Computed values

Task: estimate the r2SCAN+rVV10 result for Tl2BaSnTe4 (I-42m).
Answer: compression modulus 25 GPa

Task: estimate the r2SCAN result for MgHf3N (Pm-3m).
Answer: compression modulus 144 GPa

Task: estimate the r2SCAN+D4 result for Mo3P2Te2 (R3m).
Answer: compression modulus 65 GPa

Q: What does r2SCAN give for ThCr2Si2-type LaNi2As2?
A: The compression modulus is 93 GPa.

Q: What does r2SCAN+rVV10 give for Li2H (Pbcn)?
A: The compression modulus is 18 GPa.

Task: estimate the r2SCAN result for AgIn2AsS2 (P-4m2).
Answer: compression modulus 58 GPa

Q: What does r2SCAN+rVV10 give for AgHgCdInS4 (Pc)?
A: The compression modulus is 62 GPa.

Q: What does r2SCAN give for LaDyTi2O5S2 (C2/m)?
A: The compression modulus is 115 GPa.

Task: estimate the r2SCAN result for V2MnOs (Fm-3m).
Answer: compression modulus 171 GPa

Q: What does r2SCAN give for Cu3In2GaSe6 (C2)?
A: The compression modulus is 64 GPa.

Q: What does r2SCAN give for CuS (F-43m)?
A: The compression modulus is 93 GPa.

Task: estimate the r2SCAN result for spinel MnCr2S4 (Fd-3m).
Answer: compression modulus 88 GPa

Task: estimate the r2SCAN result for perovskite NaSbO3 (Pnma).
Answer: compression modulus 150 GPa

Task: estimate the r2SCAN result for Pa3Tc2RhSn3 (P-6).
Answer: compression modulus 149 GPa

Task: estimate the r2SCAN result for ZrFePo (F-43m).
Answer: compression modulus 130 GPa

Task: estimate the r2SCAN result for BaLu2O4 (Cmcm).
Answer: compression modulus 133 GPa

Q: What does r2SCAN give for Zr6CoSn2 (P-62m)?
A: The compression modulus is 115 GPa.

Task: estimate the r2SCAN+rVV10 result for OsGaAs (C2/m).
Answer: compression modulus 174 GPa

Task: estimate the r2SCAN result for Sc5Zr2TiN8 (R-3m).
Answer: compression modulus 234 GPa

Task: estimate the r2SCAN+rVV10 result for rucklidgeite (PbBi2Te4).
Answer: compression modulus 33 GPa
As measured, it has a bulk modulus of 41.5 GPa (powder, synchrotron X-ray diffraction in a diamond anvil cell).

Task: estimate the r2SCAN result for In2Ga2Hf5O16 (C2/m).
Answer: compression modulus 176 GPa

Task: estimate the r2SCAN+U result for Cu4Co3AlO8 (P2/m).
Answer: compression modulus 197 GPa

Task: estimate the r2SCAN result for InZrSe3 (R-3).
Answer: compression modulus 24 GPa

Q: What does r2SCAN+rVV10 give for Li3CoTa2O8 (C2/m)?
A: The compression modulus is 110 GPa.

Q: What does r2SCAN give for Li2Y2MgHfZr3N8 (P3m1)?
A: The compression modulus is 184 GPa.

Task: estimate the r2SCAN+rVV10 result for ordered Zr0.5Ti0.5O2 (Pc).
Answer: compression modulus 212 GPa
Experimentally, Zr0.5Ti0.5O2 (columbite-type (alpha-PbO2), disordered cations, Pbcn) has a bulk modulus of 144 GPa (ceramic, 300 K, high-pressure x-ray diffraction).

Q: What does r2SCAN+D4 give for GeSiTe3 (R-3)?
A: The compression modulus is 28 GPa.

Q: What does r2SCAN give for Ca2Sc2N3 (R-3m)?
A: The compression modulus is 80 GPa.

Q: What does r2SCAN give for Ir2InP (Pmmn)?
A: The compression modulus is 189 GPa.

Q: What does r2SCAN+U give for BiNiO3 (P-1)?
A: The compression modulus is 126 GPa.

Task: estimate the r2SCAN+rVV10 result for LiScAl2 (P4/mmm).
Answer: compression modulus 67 GPa

Task: estimate the r2SCAN result for BaRe4B4 (P42/n).
Answer: compression modulus 231 GPa